Simulation summary

1. Au4NCl in I-4m2: DFT (PBEsol) average DOS within approximately ±0.2 eV of the Fermi level 0.223 states/eV per atom
2. monoclinic Si$_{3}$C$_{2}$ in #8, ε_[010] = +0.8%, uniaxial: DFT (PBE) average DOS within approximately ±0.2 eV of the Fermi level 0.151 states/eV per atom, E$_{strain}$ 0.476 meV atom⁻¹, axial stress under uniaxial loading (tensile positive) 1.967 GPa
3. B20 NiSi in #198, ε_[001] = +1.2%, uniaxial: optB88-vdW average DOS within approximately ±0.2 eV of the Fermi level 0.327 states/eV per atom
4. trigonal Ni$_{2}$Si$_{3}$ in #164: DFT (PBE) average DOS within approximately ±0.2 eV of the Fermi level 0.472 states/eV per atom
5. Nb2V2CN3 in Imm2, -3% uniaxial strain along [001]: LDA+SOC average DOS within approximately ±0.2 eV of the Fermi level 0.484 states/eV per atom
6. GePb2C2Sn in Imm2: DFT (PBE) average DOS within approximately ±0.2 eV of the Fermi level 0.110 states/eV per atom
7. Ta$_{2}$GaC MAX phase in #194, ε_[0001] = +0.5%, uniaxial: DFT (PBE) average DOS within approximately ±0.2 eV of the Fermi level 0.392 states/eV per atom, E$_{strain}$ 0.165 meV atom⁻¹, axial stress under uniaxial loading (tensile positive) 1.001 GPa
8. hexagonal Ru$_{2}$C$_{3}$ in #194, at the lattice parameters of Ru$_{2}$B$_{3}$: LAK average DOS within approximately ±0.2 eV of the Fermi level 0.658 states/eV per atom
9. Li2TaBiN4 in C2/m: DFT (LDA) (remark: doubtful) average DOS within approximately ±0.2 eV of the Fermi level 0.168 states/eV per atom
10. orthorhombic Ni$_{4}$Pt$_{2}$Si$_{3}$ in #38, ε_[010] = +1%, uniaxial: DFT (r2SCAN) average DOS within approximately ±0.2 eV of the Fermi level 0.227 states/eV per atom
11. hexagonal TaP in #187: DFT (LDA) average DOS within approximately ±0.2 eV of the Fermi level 0.155 states/eV per atom, mean carrier speed at the Fermi energy 4.170 10⁵ m/s
12. fct FePt: WC average DOS within approximately ±0.2 eV of the Fermi level 0.633 states/eV per atom, mean carrier speed at the Fermi energy 5.277 10⁵ m/s, spin polarization near E$_{F}$ -37.00 %, largest local magnetic moment (spin contribution) 2.914 μB; vs measured: ordered moment 2.8 μB (for Fe, by neutron diffraction, on a bulk sample)
13. hexagonal Cd$_{2}$AsI in #187, at 0.5 GPa: DFT (LDA) average DOS within approximately ±0.2 eV of the Fermi level 0.252 states/eV per atom, mean carrier speed at the Fermi energy 4.971 10⁵ m/s
14. SnWSe4 in P2/m: DFT (LDA) average DOS within approximately ±0.2 eV of the Fermi level 0.401 states/eV per atom
15. VCuBr2F in P2/m, at 2.5 GPa: DFT (PBEsol) average DOS within approximately ±0.2 eV of the Fermi level 0.474 states/eV per atom, spin polarization near E$_{F}$ 99.47 %, largest local magnetic moment (spin contribution) 2.439 μB
16. LiMg7 in P-6m2, +1% biaxial strain in the (0001) plane, other dimensions held: AM05 average DOS within approximately ±0.2 eV of the Fermi level 0.387 states/eV per atom, E$_{strain}$ 1.164 meV atom⁻¹, mean in-plane normal stress in the tension-positive convention 0.872 GPa